Simulation summary

r²SCAN predicts that orthorhombic Cs2CaBrClI2 (Immm, no. 71) has a static permittivity of 6.
GGA-PBEsol predicts that monoclinic Cs3RbLi2P2 (Pm, no. 6) (+3% uniaxial strain along [100]) (remark: doubtful) has a static permittivity of 15.
PBEsol+D3(BJ) predicts that A-type La2O3 has a static permittivity of 24. As measured, it has a static permittivity of 30 (approximate value).
GGA-PBEsol gives tetragonal AgGaSnS4 (I-4, no. 82) a static permittivity of 10.
GGA-PBEsol predicts that Mg2Si2PSbAs2 (C2) (remark: doubtful) has a static permittivity of 13.
r²SCAN predicts that monoclinic K2Li2ThO4 (C2/m, no. 12) has a static permittivity of 10.
r2SCAN+D3(BJ)-ATM gives orthorhombic ZnGeO3 (Amm2, no. 38) (+1.6% uniaxial strain along [010]) a static permittivity of 7.
r2SCAN+D3(BJ) predicts that YAlO3 (Pnma) (+2.4% uniaxial strain along [100], other dimensions held) has a static permittivity of 17. Measurements on unstrained YAlO3 (Pnma) find a static permittivity of 15.7 (at 10 GHz).
r²SCAN gives monoclinic LaHSe2 (P2_1/m, no. 11) a static permittivity of 11.
r²SCAN predicts that monoclinic Ba2O8IBr3 (C2, no. 5) has a static permittivity of 6.
r2SCAN+D3(BJ)-ATM predicts that ilmenite-type ZnTiO3 (R-3, no. 148) (+2.4% biaxial strain in the (0001) plane) has a static permittivity of 28. Measurements on unstrained ZnTiO3 (R-3) find a static permittivity of 19 (microwave dielectric resonator).
GGA-PBEsol predicts that CdS (R3m) (remark: doubtful) has a static permittivity of 10. When CdS (wurtzite, zincblende) is measured, the static permittivity is 8.9 (300 K).
r²SCAN gives trigonal SrSnTeO6 (P312, no. 149) a static permittivity of 9.
GGA-PBEsol gives monoclinic Ca5B3O9F (Cm, no. 8) a static permittivity of 12.
GGA-PBEsol predicts that orthorhombic Zn4OS3 (Pmn2_1, no. 31) has a static permittivity of 10.
r²SCAN predicts that Sc2S2O6ClF (Pm) has a static permittivity of 8.
GGA-PBEsol predicts that orthorhombic ZnCu2SiS4 (Pmn2_1, no. 31) has a static permittivity of 10.
GGA-PBEsol gives monoclinic SrGeV2O8 (C2/m, no. 12) a static permittivity of 12.
LDA+U gives rhombohedral MgLa2HfO6 (R-3, no. 148) (on the lattice of MgLa2GeO6) a static permittivity of 31.
r2SCAN+D3(BJ)-ATM gives zinc-blende ZnS (F-43m) (+6.75% shear strain between [110] and [001]) a static permittivity of 8. In the lab, unstrained ZnS (F-43m) shows a static permittivity of 8.9 (300 K, oscillator fit to infrared reflectivity).
r²SCAN predicts that tetragonal Mg4SeTe3 (I-42m, no. 121) (+1.6% biaxial strain in the (001) plane) has a static permittivity of 7.
GGA-PBEsol gives tetragonal ZnGa2HfN4 (I-42m, no. 121) a static permittivity of 11.
GGA-PBEsol predicts that monoclinic AuAsO2 (P2_1/m, no. 11) (remark: doubtful) has a static permittivity of 28.
r²SCAN predicts that monoclinic Ba2Ag5LaSe5S (Cm, no. 8) (+1% biaxial strain in the (010) plane, other dimensions held) has a static permittivity of 15.